Calculated properties

zinc-blende SiGe (space group F-43m), at 4.5 GPa; r2SCANh; calculated band gap: 1.13 eV [experiment: Si0.5Ge0.5 (alloy, amorphous): optical gap = 1.43 eV (film, hydrogenated a-Si,Ge:H, about 50 at.% Ge, magnetron sputtered, Tauc plot)]
intermetallic Zn2ZrTi (space group P4mm); HSE; calculated band gap: 0.00 eV
magnesium hafnium zirconium nitride (Mg2HfZrN4) (space group P2/m), biaxially strained by +3.6% in the (010) plane; HSE; calculated band gap: 1.97 eV
Hf2ZrSSe5 (space group Cm); HSE06+D3; calculated band gap: 1.20 eV
Sr2Ca2Mg2P2BiSb (space group Cm); r²SCAN; calculated band gap: 1.08 eV
strontium gold copper germanide (SrAuCuGe2) (space group I-4m2), biaxially strained by +0.75% in the (001) plane; HSE12; calculated band gap: 0.00 eV
intermetallic NbNi2 (space group Immm); GAM; calculated band gap: 0.00 eV
magnesium zinc telluride (Mg5ZnTe6) (space group P-31m); WC; calculated band gap: 0.00 eV
sodium magnesium zirconium selenide (Na2MgZrSe4) (space group P2/m); HSE; calculated band gap: 1.47 eV
In3AlP2As2 (space group R3m), on the lattice of Ga3AlP2As2; WC; calculated band gap: 0.95 eV
ScRhS (space group F-43m); SCAN+rVV10; calculated band gap: 0.00 eV
rubidium gold oxide (RbAuO2) (space group Cmcm); WC; calculated band gap: 1.47 eV
intermetallic HfZr4 (space group I4/m); HSEsol; calculated band gap: 0.00 eV
C2N2 (space group Pbca); RS-DDH; calculated band gap: 8.64 eV
TaW2Ti (space group Pm); HSE; calculated band gap: 0.00 eV
NiAs-type MgTe (space group P63/mmc), +1% biaxial strain in the (0001) plane; TPSSh; calculated band gap: 1.50 eV [experiment: unstrained MgTe (F-43m): band gap = 3.6 eV]